DFT results

| Compound | Symmetry | System | Functional | Remark | Result | experiment |
|---|---|---|---|---|---|---|
| monoclinic Li2CuO2 | C2/m | - | DFT-r2SCAN | - | largest atomic spin magnetic moment 0.637 μ_B | Li2CuO2 (orthorhombic Immm): ordered moment 0.96 μB (for Cu, powder neutron diffraction) |
| chalcopyrite CdSnAs2 | I-42d | substitutional Ga impurity at the Cd site, 1 out of 8 | DFT-r2SCAN | doubtful: the k-mesh, or the interpolation on it, may be too coarse | a-axis length 6.172 Å; lattice constant c 11.88 Å; relative change in volume per atom -0.690 % | - |
| Ti3MoRh2 | P4/mmm | (110) surface, 8.8 Å film | DFT-HSE06 | doubtful: it includes the strain energy of another functional's geometry | surface energy σ 2.30 J/m² | - |
| tetragonal Ta4Ir5 | I4/mmm | substitutional Ag impurity at the Ir site (next to 6 Ir and 6 Ta), 1 out of 15 | DFT-HSE06 | - | average DOS within approximately ±0.4 eV of the Fermi level 0.512 states/eV per atom | - |
| RaNaAgSiS4 | C2 | - | DFT-r2SCAN | - | median energy of optical transitions 6.873 eV; ΔH_mix relative to RaAg2SiS4 (I222) and RaNa2SiS4 (I222) -3.771 meV per atom | - |
| cubic Mo3Zn2N | P4132 | (001) surface, 6.7 Å slab | r2SCAN+D3(BJ) | - | electron work function 4.27 eV | - |
| orthorhombic Ru2AlP | Cmcm | - | DFT-HSE06 | - | theoretical band-gap energy 0.00 eV | - |
| monoclinic TiSn4S9Se | Cm | - | r2SCAN+rVV10 | - | directionally averaged hole effective mass (harmonic mean) 0.719 m0 | - |
| rhombohedral BaAgZn2 | R-3m | neutral antisite Zn on the Ag sublattice, relative to the pure elements, supercell of 32 atoms | r2SCAN+SOC | - | energy of formation -0.07 eV | - |
| trigonal ordered Na0.5Li1.5CO3 | P-3m1 | - | DFT-PBEsol | doubtful | directionally averaged hole effective mass (harmonic mean) 1.701 m0 | - |
| cubic Rb2MgMnF6 | Fm-3m | neutral F monovacancy, 40-atom supercell | DFT-r2SCAN | - | theoretical widest DOS gap near the Fermi level E_F 1.741 eV; theoretical energy gap between occupied and unoccupied states 1.232 eV | - |
| tetragonal YbMn2Ge2 | I4/mmm | neutral Yb monovacancy, 25-atom supercell | DFT-PBEsol | - | mean radial shift ⟨Δr⟩ of the defect's first neighbours (negative if inward) -0.009 Å; largest atomic shift in the host crystal 0.062 Å | - |